Calculated properties

We ran SCAN+rVV10 on Ta4Nb11MoAs2P14 in Imm2 and found that its calculated HOMO-LUMO energy gap ΔEHL is 0.000 eV.

We ran HSE06 on the (010) Sc6IrCo5 surface in Cmmm (19.7 Å thick) and found that its total magnetic moment per atom is 0.16 μB/atom.

When a neutral Au vacancy in LaPdAuSn2 in P4/nmm (30-atom cell) is calculated with r²SCAN, the DOS near EF (about ±0.4 eV) is 0.438 states/eV per atom.

When the (010) HfZr2Rh2NiAl3 surface in Amm2 (12.1 Å thick) is calculated with r²SCAN+rVV10, the DOS near EF (about ±0.2 eV) is 0.676 states/eV per atom.

We ran HSE06 on a neutral tin monovacancy in Pd8AuSn6 in R-3 (30-site supercell) and found that its DOS near EF (about ±0.4 eV) is 0.338 states/eV per atom.

We ran r²SCAN+rVV10 on a niobium atom occupying a silicon lattice site in orthorhombic ZnSiN2 (1 out of 8) and found that its calculated maximum gap around the Fermi energy is 2.843 eV and its calculated HOMO-LUMO energy gap ΔEHL is 0.662 eV.

When neutral gallium on the phosphorus site (next to 4 Ga) in InGa2P3 in Pmn21 (24-site supercell) is calculated with r²SCAN, the mean radial shift ⟨Δr⟩ of the defect's first neighbours (negative if inward) is 0.068 angstrom and the maximum change in position of a host atom is 0.081 angstrom.

When Au substituting for Rh (site 4 of 4) in RuRh7Pt4 in P-3m1 (14.3% Au) is calculated with AM05, the DOS near EF (about ±0.4 eV) is 1.338 states/eV per atom.

When the (110) IrRhNi2Al4 surface in P4/mmm (10.4 Å thick) is calculated with N12, the work function is 4.58 eV.

We ran r²SCAN on InAl2BAs4 in R3m and found that its calculated HOMO-LUMO energy gap ΔEHL is 0.000 eV.

We ran HSE06 on the (001) AlNbO4 surface in P2/c (7.3 Å thick) and found that its mean distance to the closest neighbouring atom is 1.849 angstrom, its distance between the top and bottom atomic planes of the slab is 6.508 angstrom and its shortest interatomic distance is 1.800 angstrom.

We ran MACE-MPA-0 (machine-learned potential) on a neutral platinum monovacancy (site 4 of 5) in RuPt12Pd3 in P4/mmm (relative to the pure elements, supercell of 32 atoms) and found that its formation energy E_f is 1.14 eV.

We ran rVV10 on a 2D slab of MnSbTe in P3m1 (layer count 1) (remark: doubtful) and found that its work function is 4.68 eV.

We ran vdW-DF-C09 on the (100) Zr2TaSi2 surface in P4/mbm (13.7 Å thick) (remark: doubtful: it includes the strain energy of another functional's geometry) and found that its surface energy γ is 3.04 J m⁻².

We ran r²SCAN on Dy2AuAl6Si4 in R-3m (remark: not the ground state) and found that its DOS near EF (about ±0.4 eV) is 0.619 states/eV per atom, its spin polarisation in the vicinity of the Fermi level is -69.43 % and its maximum site-projected spin moment is 4.584 μ_B.

We ran r²SCAN on the (100) Cd2OSe surface in Cmc21 (7.5 Å thick) and found that its mean distance to the closest neighbouring atom is 2.245 angstrom, its distance between the top and bottom atomic planes of the slab is 7.492 angstrom and its shortest interatomic distance is 2.031 angstrom.

When the (100) MoRu2Ni surface in Imm2 (4.1 Å thick) is calculated with r²SCAN, the work function is 4.30 eV.

We ran rev-vdW-DF2 on a 2D slab of ordered GaTe0.5S0.5 in P-3m1 (layer count 1) and found that its orientationally averaged effective hole mass (harmonic average) is 0.176 m0.

When the (101) Nb2MoGa2 surface in P4/mbm (7.8 Å thick) is calculated with r²SCAN, the DOS near EF (about ±0.2 eV) is 0.537 states/eV per atom.

We ran GGA-PBEsol on a selenium atom occupying an antimony lattice site in cubic CsK2Sb (1 out of 8) (remark: doubtful) and found that its substitution energy is -0.48 eV.

When Ag3Sn in P63/mmc is calculated with GGA-PBEsol, the volume per atom is 18.2 Å^3/atom. Experimentally, Ag3Sn (Pmmn) has a volume of 18.49 Å³/atom (diffraction).

When a molybdenum atom occupying an indium lattice site in InSb in P3m1 (1 out of 18) is calculated with CAM-B3LYP (remark: doubtful), the calculated maximum gap around the Fermi energy is 1.855 eV and the calculated HOMO-LUMO energy gap ΔEHL is 1.855 eV. In the lab, undoped InSb (zincblende, F-43m) shows a band gap of 0.18 eV (298 K).

We ran r²SCAN-L on Al substituting for Nb in Nb2C in P-3m1 (1 in 18) (remark: doubtful: it includes the strain energy of another functional's geometry) and found that its substitution energy is 1.22 eV.

We ran PET-OMAD-S (machine-learned potential) on La4Ag3Cu in P4/mmm and found that its arithmetic mean of the Voigt and Reuss shear moduli is 10.76 GPa, its aggregate Young's modulus Y (VRH) is 30.37 GPa, its elastic tensor component C11 is 62.79 GPa, its elastic tensor component C12 is 54.21 GPa, its elastic tensor component C13 is 54.03 GPa and its elastic tensor component C33 is 63.49 GPa.